Computed values

We ran WC on Na$_3$AuO (Pm-3m) (+3% (001) biaxial strain, out-of-plane dimension fixed) and found that its computed min. direct gap is 0.963 eV.
We ran HSE06+D3(BJ) on MgGeN$_2$ (R3m) and found that its computed min. direct gap is 1.528 eV. When MgGeN2 (Pna21) is measured, the band gap is 4.28 eV (film, optical transmittance).
When MgCu$_2$In$_2$S$_5$ (Cm) (+4.5% biaxial strain parallel to (010)) is calculated with HSE03, the computed min. direct gap is 0.787 eV, the elastic strain energy is 30.14 meV atom⁻¹ and the average in-plane stress (tensile positive) is 4.677 GPa.
When Li$_2$MgCl$_2$Br$_2$ (Cmmm) is calculated with PBE0, the computed min. direct gap is 7.002 eV.
When cubic perovskite RbMgCl$_3$ (-1% biaxial strain parallel to (110)) is calculated with DFT-PBEsol, the computed min. direct gap is 4.702 eV.
We ran hybrid DFT (HSE06) on NaAsSe$_2$ (R-3m) and found that its computed min. direct gap is 1.859 eV. As measured, NaAsSe2 (gamma, monoclinic Pc) has a band gap of 1.87 eV (powder, 300 K, diffuse reflectance).
We ran hybrid DFT (HSE06) on half-Heusler LuNiSb and found that its computed min. direct gap is 1.586 eV.
When chalcopyrite CuGaSe$_2$ ([100] axis strained uniaxially by -0.8%) is calculated with hybrid DFT (HSE06), the computed min. direct gap is 1.369 eV, the elastic strain energy is 0.240 meV atom⁻¹ and the σ (uniaxial, tension positive) is -0.432 GPa. In experiments on unstrained CuGaSe2 (chalcopyrite, I-42d), the band gap is 1.68 eV.